DFT results

TiGeO₄ (I4̄, tetragonal) by HSE06 → volume 21.3 Å³ per atom
Mn3Sn2Se2 (R-3m) by WC → density of states within about 0.2 eV of the Fermi level 0.433 states/eV per atom, spin polarisation near the Fermi level -22.53 %, largest spin moment on one atom 1.773 μB, magnetocrystalline anisotropy (positive for an easy axis) 0.088 meV/atom, magnetocrystalline anisotropy per volume (positive for an easy axis) 0.835 MJ/m³, orbital moment of the most magnetic element 0.049 μB
Ta₂TiS₂Se₄ (P3m1, trigonal) by rMS-RPBEl → density of states within about 0.2 eV of the Fermi level 0.687 states/eV per atom
Mo₃VS₇Se (P3m1, trigonal) by LDA → magnetic moment 0.05 μB per atom
Co₃Mn (P6₃/mmc, hexagonal) by HISS → magnetic moment 2.54 μB per atom; vs experiment: Co0.75Mn0.25 (alloy, Fm-3m): saturation moment per atom = 0.5 μB (magnetisation)
BaCaMnCoO5 (I4/mmm), +2% uniaxial strain along [001], other dimensions held by PBEsol → calculated band gap 0.00 eV
InNa₅F₈ (R3̄m, rhombohedral), started as R-3m by sX-LDA → calculated smallest direct gap 6.740 eV, median energy of the optical transitions 16.00 eV
SnHgCu₂SeS₂Te (Cm, monoclinic) by HSE06 → volume 24.5 Å³ per atom
B2 FeCo, +3% biaxial strain in the (110) plane by PET-OMat-S (machine-learned potential) → energy relative to the unstrained cell 20.43 meV/atom, mean in-plane stress, positive in tension 9.057 GPa
Sn₄InAu (I4̄m2, tetragonal), on the lattice of AuAgSn4 by r2SCAN → density of states within about 0.2 eV of the Fermi level 0.503 states/eV per atom
SrNaSb (P6₃/mmc, hexagonal), +1% uniaxial strain along [1-100], other dimensions held by LDA → energy relative to the unstrained cell 0.479 meV/atom, uniaxial stress, positive in tension 0.499 GPa
Co₃CrS₆ (R3̄, rhombohedral) by PBEsol+DMFT → largest lasting moment of a d shell in the paramagnet 1.383 μB, largest instantaneous moment of a d shell 2.260 μB, mass enhancement of the quasiparticles 2.068
ZrIn₄Te₄ (P1̄, triclinic) by PBEsol → formation energy -0.37 eV per atom
MnNi2Al4 (R-3m) by r2SCAN → density of states within about 0.2 eV of the Fermi level 0.378 states/eV per atom, spin polarisation near the Fermi level -7.48 %, largest spin moment on one atom 3.349 μB
NaAgTa2N4 (P1) by HSE06 → volume 15.2 Å³ per atom
Ti₃LuC₃ (Cc, monoclinic) by PBEsol → density of states within about 0.4 eV of the Fermi level 0.566 states/eV per atom